[TASK] BaSrZrMnO6 (space group #216) (remark: not the ground state): magnetic moment = 0.30 μB per atom
[OFR2] Fe3Pt4Ni2 (space group #12): magnetic moment = 1.32 μB per atom
[EV93] UTi2O6 (space group C2/m): magnetic moment = 0.22 μB per atom
[BEEF-vdW] Co6BSn2 (space group Fm-3m): magnetic moment = 0.35 μB per atom
[HSE12s] Nb4CrN5 (space group I4/m): magnetic moment = 0.28 μB per atom
[r2SCAN] YTi2Ga2 (space group #139), (100) surface, film 8.0 angstroms in thickness: magnetic moment = 0.56 μB per atom
[PBEsol] Co3Al2B2 (space group #65), (100) surface, film 4.4 angstroms in thickness: magnetic moment = 0.12 μB per atom
[r2SCAN] CrZn3Ir5 (space group Imm2): magnetic moment = 0.14 μB per atom
[r2SCAN+D3(BJ)] NbVSe4 (space group #12): magnetic moment = 0.33 μB per atom
[r2SCAN] Fe8Co2Si (space group C2/m), (001) surface, 11.9 Å film: magnetic moment = 2.31 μB per atom
[r2SCAN+rVV10] Pt4NiAu (space group #123) (remark: doubtful): magnetic moment = 0.35 μB per atom
[PBEsol] Fe2Pd8Ag (space group C2/m), (100) surface, 6.6 Å film: magnetic moment = 0.84 μB per atom
[PBEsol] La2ZnIrO6 (space group #14): magnetic moment = 0.09 μB per atom
[r2SCAN] Co2AgAl4 (space group #160): magnetic moment = 0.33 μB per atom
[HSE06] FeCoZn, (110) thin film, ca. 10 Å thick, outermost cobalt exchanged for nickel: magnetic moment = 1.53 μB per atom
[r2SCAN] Fe4Pt4Ni (space group I4/mmm): magnetic moment = 1.66 μB per atom
[rMS-RPBEl] Fe3Co2Pd (space group #123): magnetic moment = 2.15 μB per atom
[LDA] La2Fe3 (space group #164): magnetic moment = 0.69 μB per atom
[HSE06] GdCuO3 (space group #62), (100) surface, film 9.4 angstroms in thickness: magnetic moment = 1.40 μB per atom
[r2SCAN] MnSn (space group P6/mmm), (10-10) surface, 16.9 Å film: magnetic moment = 1.51 μB per atom
[r2SCAN] Mn2CoSn (space group #216): magnetic moment = 2.07 μB per atom; vs observed: saturation moment per atom 0.745 μB (polycrystal, 5 K, SQUID)
[r2SCAN] U2Co2Al (space group #127), (100) surface, film 3.5 angstroms in thickness (remark: doubtful): magnetic moment = 1.02 μB per atom
[HSE06] USSe (space group #62): magnetic moment = 0.67 μB per atom; vs observed: saturation moment per atom 0.5 μB (magnetisation)
[PBEsol] CoNiGe (space group #189), (10-10) surface, film 22.8 angstroms in thickness (remark: doubtful): magnetic moment = 0.09 μB per atom